| crystal | space group | case | functional | remark | theoretical VBM–CBM gap [eV] | lab value |
|---|---|---|---|---|---|---|
| zinc-blende CdTe | F-43m | - | GW (G0W0 from PBE) | - | 1.43 | band gap 1.44 eV (cubic, direct) |
| orthorhombic InSbAlAs$_{3}$ | Imm2, #44 | in the unit cell of InGaAlAs$_{3}$ | GGA-PBE | - | 0.00 | - |
| orthorhombic Ru$_{2}$NiAl$_{3}$ intermetallic | Cmmm, #65 | -0.75% (001) biaxial strain | GGA-PBE | - | 0.00 | - |
| monoclinic Sc$_{2}$Bi$_{2}$Se$_{3}$Te$_{3}$ | Cm, #8 | under an applied pressure of 1.5 GPa | HSE | - | 0.59 | - |
| hexagonal CuRb$_{4}$PBr$_{3}$ | P$\bar{6}$m2, #187 | under an applied pressure of 2 GPa | HSE | - | 0.00 | - |
| FeMnSSe | - | 2D form, +2.4% in-plane uniaxial strain perpendicular to the shortest lattice vector | DFT-LDA | doubtful | 0.00 | - |
| GeSi3 | Pmn21 | - | PBE0@PBE | - | 1.57 | - |
| Rb5Cl4I | P4/mmm | - | GW (G0W0 from PBE) | - | 6.23 | - |
| monoclinic Cu$_{2}$GaAlO$_{4}$ (copper gallium aluminum oxide) | C2/m, #12 | - | GGA-PBE | - | 1.26 | CuAl0.5Ga0.5O2 (alloy, R-3m): band gap 2.84 eV (optical absorption) |
| WMo3Te8 | Imm2 | - | HSE | - | 1.16 | - |
| WTe2 | - | sheet | rev-vdW-DF2 | - | 0.98 | - |
| Pb3F5I | Cmc21 | +1.2% shear strain between [010] and [100] | HSE06@PBE | - | 3.89 | - |
| monoclinic SiCO$_{4}$ | P2$_{1}$, #4 | +1.6% (010) biaxial strain | r²SCAN | - | 7.17 | - |
| monoclinic MgNaBO$_{3}$ | C2/c, #15 | - | HSE06@PBE | - | 5.36 | - |
| Pb2TiSnO6 | Pmm2 | - | MS2 | - | 2.37 | - |
| β-divanadium hydride | C2/m, #12 | +3% biaxial strain parallel to (001), zero out-of-plane strain | GGA-PBEsol | - | 0.00 | unstrained VH0.5 (alloy): band gap 0 eV (a metal, no gap) |
| orthorhombic BaSrHf2O6 | Imm2, No. 44 | - | HSE | - | 5.35 | - |
| monoclinic ordered SnS$_{0.5}$Se$_{1.5}$ | Pm, #6 | +2.4% strain along the [001] axis, no transverse cell relaxation | HSE | doubtful: the k-points may have missed a band edge, or a crossing of bands | 1.18 | - |
| RuCoNi2 | F-43m | on the lattice of FeCoNi2 | GGA-PBE | - | 0.00 | - |
| β-mercury sulfide | F$\bar{4}$3m, #216 | in the unit cell of CdS | DFT-LDA | - | 0.00 | HgS (F-43m): optical gap 0.54 eV (film, absorption edge from transmission and reflection) |
| hexagonal WAsF | P$\bar{6}$m2, #187 | - | LDA (VWN) | - | 0.00 | - |
| rhombohedral Ti$_{5}$RuAlC$_{3}$ (titanium ruthenium aluminum carbide) | R3m, #160 | uniaxially strained by +3% along [0001] | DFT-LDA | - | 0.00 | - |
| anatase hafnium oxide | - | - | TASK | - | 5.91 | HfO2 (phase not stated): band gap 5.8 eV (approximate) |
| tetragonal GaBP$_{2}$ | P$\bar{4}$m2, #115 | under an applied pressure of 10 GPa | HSE | doubtful: the step to a band edge, which was taken from another method's bands, may not hold here | 0.75 | - |
| orthorhombic SnSi$_{2}$Ge$_{3}$ | C222, #21 | - | HSE | - | 0.87 | - |
| zinc-blende gallium arsenide | - | - | AM05 | - | 0.32 | band gap 1.43 eV (sphalerite, at Γ) |
| cubic MgZnGa$_{4}$O$_{8}$ (magnesium zinc gallium oxide) | F$\bar{4}$3m, #216 | -1.2% (110) biaxial strain | GGA-PBE | - | 2.68 | unstrained MgZnGa4O8 (alloy, Fd-3m): band gap 4.75 eV (optical absorption) |
| PtSn2Nb2S10 | Cm | +4.5% shear strain between [001] and [010] | PBE+D3(BJ) | doubtful: the cells may differ in a second way, such as a distortion that only some of them made, so their differences needn't come from the stated change | 0.17 | - |
| cubic Sn$_{4}$Cu$_{4}$AsP$_{3}$ | P$\bar{4}$3m, #215 | - | HSEsol | - | 0.00 | - |
| wolframite nickel tungstate | - | +0.75% (001) biaxial strain | PW91 | - | 0.59 | NiWO4 (P2/c): optical gap 3.0 eV (from a Tauc plot that assumes an indirect gap, at room temperature, by optical absorption, on a platelet of compacted powder) |
| PbGeO2 | Cm | - | RPBE | - | 1.48 | - |
| In2ClBr | - | sheet, +2% biaxial strain in its plane | HSE06@PBE | - | 3.10 | - |